Calculated properties

MnP-type palladium monosilicide, ε_biax = -3.6% in the (100) plane
functional: PET-OMat-S (machine-learned potential)
remark: without LO-TO splitting
highest phonon wavenumber at q = 0 (without LO–TO splitting): 386 cm⁻¹

TlGeSbCl6 (space group P312)
functional: GGA-PBEsol
remark: without LO-TO splitting
highest phonon wavenumber at q = 0 (without LO–TO splitting): 241 cm⁻¹

L12 Ni3Fe (space group Pm-3m), ε_biax = +2.4% in the (001) plane
functional: r²SCAN
remark: without LO-TO splitting
highest phonon wavenumber at q = 0 (without LO–TO splitting): 287 cm⁻¹

InAl4P5 (space group R3m), at 4.5 GPa
functional: HSE06
remark: without LO-TO splitting
highest phonon wavenumber at q = 0 (without LO–TO splitting): 504 cm⁻¹

InGa5BAs7 (space group R3m)
functional: PET-OMAD-S+D3(BJ) (machine-learned potential)
remark: without LO-TO splitting
highest phonon wavenumber at q = 0 (without LO–TO splitting): 627 cm⁻¹

cubic titanium trialuminide
functional: r²SCAN
remark: without LO-TO splitting
highest phonon wavenumber at q = 0 (without LO–TO splitting): 362 cm⁻¹

CrNi2Ag (space group P4/mmm)
functional: GGA-PBEsol
remark: without LO-TO splitting
highest phonon wavenumber at q = 0 (without LO–TO splitting): 306 cm⁻¹

Ti5Te (space group Cmmm)
functional: SG4
remark: without LO-TO splitting
highest phonon wavenumber at q = 0 (without LO–TO splitting): 273 cm⁻¹

scheelite-type lutetium orthovanadate, ε_biax = -0.5% in the (110) plane
functional: r²SCAN
remark: without LO-TO splitting
highest phonon wavenumber at q = 0 (without LO–TO splitting): 846 cm⁻¹
experiment: unstrained LuVO4 (I41/a): highest zone-centre phonon 830 cm⁻¹ (Raman)

V6CN5 (space group Amm2)
functional: PET-MAD-S 1.6 (machine-learned potential)
remark: without LO-TO splitting
highest phonon wavenumber at q = 0 (without LO–TO splitting): 756 cm⁻¹

SiBr2Cl (space group C2/m), at 2 GPa
functional: LDA
remark: without LO-TO splitting
highest phonon wavenumber at q = 0 (without LO–TO splitting): 598 cm⁻¹

YTeF (space group P6_3mc), in the YSeF lattice
functional: r²SCAN
remark: without LO-TO splitting
highest phonon wavenumber at q = 0 (without LO–TO splitting): 323 cm⁻¹

OsSi4P4 (space group P1), -3% [010] uniaxial strain
functional: r²SCAN
remark: without LO-TO splitting
highest phonon wavenumber at q = 0 (without LO–TO splitting): 544 cm⁻¹

Ca8SnGeP2 (space group I4/mmm), at 2 GPa
functional: LDA
remark: without LO-TO splitting
highest phonon wavenumber at q = 0 (without LO–TO splitting): 244 cm⁻¹

Ga4Se3S (space group P63mc)
functional: SevenNet-0+D3(BJ) (machine-learned potential)
remark: without LO-TO splitting
highest phonon wavenumber at q = 0 (without LO–TO splitting): 294 cm⁻¹
experiment: Ga4Se3S (alloy, P-6m2): highest zone-centre phonon 324.9 cm⁻¹ (300 K, Raman scattering)

CsTlSe (space group P4/nmm)
functional: GGA-PBEsol
remark: without LO-TO splitting
highest phonon wavenumber at q = 0 (without LO–TO splitting): 109 cm⁻¹